compound & symmetry & measured & theory & remark & highest zone-center phonon [cm-1] \\
\hline
MnNbCl6 & P-31c & - & r2SCAN+U & without LO-TO splitting & 352 \\
K$_{2}$Cd$_{2}$Ge$_{2}$O$_{7}$ & #20 & - & PBE0 & without LO-TO splitting & 856 \\
ordered Mg$_{0.2}$Zn$_{0.8}$O & #156 & - & r²SCAN & without LO-TO splitting & 646 \\
stannite Cu$_{2}$MgSnS$_{4}$ & - & - & r2SCAN+rVV10 & without LO-TO splitting & 375 \\
CsHg$_{2}$Cl$_{5}$ & #11 & - & r2SCAN+rVV10 & without LO-TO splitting & 346 \\
Ruddlesden–Popper Sr$_{4}$Ti$_{3}$O$_{10}$ & - & - & HSE & without LO-TO splitting & 748 \\
Ba5W2N7 & P-1 & - & r²SCAN & without LO-TO splitting & 878 \\
MgZrO$_{3}$ & #148 & - & r²SCAN & without LO-TO splitting & 662 \\
corundum-type Mg$_{4}$Ta$_{2}$O$_{9}$ & - & highest zone-centre phonon = 823 cm⁻¹ (powder, 84 K, Raman scattering) & HSE & without LO-TO splitting & 830 \\
orthorhombic NaGdTi2O6 & Pmn21 & - & r2SCAN+U & without LO-TO splitting & 806 \\
Sr3Ga4O9 & Cmm2 & - & r2SCAN0 & without LO-TO splitting & 800 \\
BaAg(SO$_{4}$)$_{2}$ & #12 & - & r²SCAN & without LO-TO splitting & 1222 \\
BaSrDy$_{4}$O$_{8}$ & #26 & - & PBE0 & without LO-TO splitting & 623 \\
wolframite InTaO$_{4}$ & #13 & highest zone-centre phonon = 829 cm⁻¹ (powder, Raman scattering) & r2SCANh & without LO-TO splitting & 835 \\
MgZn4Te5 & P3m1 & - & HSE & without LO-TO splitting & 296 \\
MgCrP$_{2}$O$_{7}$ & #5 & - & r2SCAN+U & without LO-TO splitting & 1172 \\
AlSb & #216 & highest zone-centre phonon = 319 cm⁻¹ (infrared reststrahlen reflectivity) & HSEsol & without LO-TO splitting & 323 \\
Ca$_{3}$Al$_{2}$Ge$_{3}$O$_{12}$ & #230 & - & r2SCANh & without LO-TO splitting & 860 \\
Gd$_{3}$InO$_{6}$ & #148 & - & r²SCAN & without LO-TO splitting & 594 \\
calcite-type AlBO$_{3}$ & #167 & - & HSE & without LO-TO splitting & 1285 \\
LiSO3Cl & C2/m & - & r2SCANh & without LO-TO splitting & 1331 \\
tetragonal BaO$_{2}$ & - & highest zone-centre phonon = 843 cm⁻¹ (powder, Raman) & PBE0 & without LO-TO splitting & 962 \\